Computed values

formula, symmetry, case, method, calculated bandgap [eV], lab value
monoclinic MoO₅Pa, "C2/c, no. 15", -, r²SCAN, 0.27, -
orthorhombic CaMnNaO₄, "Pnma, no. 62", -, r2SCAN+U, 2.25, -
orthorhombic MgO₃Zn₂, "Imm2, no. 44", -, r2SCANh, 2.89, "MgO3Zn2 (alloy, P63mc): band gap = 3.99 eV (film, optical transmission)"
trigonal Bi₈Ca₈Cl₄₈K₇Tl, "P3̄, no. 147", -, HSEsol, 5.01, -
O₄SiZn₂-IV, -, -, DD-RSH-CAM with spin-orbit coupling, 6.69, "O4SiZn2 (willemite, R-3): band gap = 5.4 eV"
rhombohedral In₂S₃, "R3̄m, no. 166", -, HSE06, 1.45, "In2S3 (beta, tetragonal, I41/amd): band gap = 2.0 eV (single crystal, optical absorption)"
cubic OsTa₂V, "Fm3̄m, no. 225", -, r²SCAN, 0.00, -
(NH4)2TiCl6, Fm-3m, -, HSE06, 3.37, -
trigonal BiO₆ScTe, "P3̄1c, no. 163", -, HSE06, 3.50, -
Rb4HgSe3, Cc, -, DD-r2SCANH with spin-orbit coupling, 3.32, -
rhombohedral B₂HgO₆Sn, "R3̄, no. 148", -, HSE06, 3.57, -
hexagonal K₆MgO₄, "P6₃mc, no. 186", -, HSE06, 3.09, -
triclinic Ag₄In₄SnTe₁₆Zn₇, "P1, no. 1", non-spin-polarized, HSEsol, 0.79, -
triclinic Al₃LiN₄Sr, "P1̄, no. 2", -, DD-RSH-CAM with spin-orbit coupling, 4.91, band gap = 4.7 eV
HgZn3Se4, Pmn21, -, G0W0 with spin-orbit coupling, 1.79, -
NaInTe2, I4/mcm, -, r2SCAN+rVV10, 0.94, -
PbSb2O6-type CaO₆Sb₂, "P3̄1m, no. 162", -, G0W0 with spin-orbit coupling, 5.60, band gap = 3.6 eV (layered structure)
orthorhombic ordered ZnSn₀.₅Ge₀.₅N₂, "Pmn2₁, no. 31", -, HSE06, 1.95, -
orthorhombic GaIn₁₁O₄₈W₁₂, "Cmmm, no. 65", -, r2SCAN+U, 2.10, -
trigonal As₂Bi₄Se₃, "P3̄m1, no. 164", -, HSE06+D3, 0.38, -
tetragonal Al₃₂CSi₁₅Te₁₆, "P4̄, no. 81", -, HSEsol, 1.35, -
trigonal GaN₂₇Sc₁₈Y₈, "P3m1, no. 156", -, r2SCANh, 1.09, -
monoclinic Cs₂Se₅Sn₂, "C2/c, no. 15", -, r2SCAN+rVV10, 1.29, -
orthorhombic CSbTi₃, "Cmcm, no. 63", -, r²SCAN, 0.00, -
triclinic Ba₁₅CuSn₈Te₂₄, "P1, no. 1", -, HSEsol, 0.29, -
BaLaCuS3, Pnma, -, HSE06, 1.91, -
SrPbBi2TiNb2O12, I4mm, -, DD-r2SCANH with spin-orbit coupling, 2.73, -
Wadsley–Roth Nb₉O₂₅V, -, -, G0W0 with spin-orbit coupling, 3.64, -
monoclinic Ba₂S₄Sn, "P2₁/c, no. 14", -, HSE06, 3.02, -
t-LaO₄V, -, -, DD-r2SCANH with spin-orbit coupling, 5.67, "LaO4V (monoclinic monazite, P21/c): band gap = 3.5 eV (powder)"
orthorhombic Ag₃PS₄, "Pmn2₁, no. 31", -, G0W0 with spin-orbit coupling, 2.32, "band gap = 2.43 eV (powder, diffuse reflectance)"
rhombohedral BeCd₄Te₅, "R3m, no. 160", -, r²SCAN, 1.38, -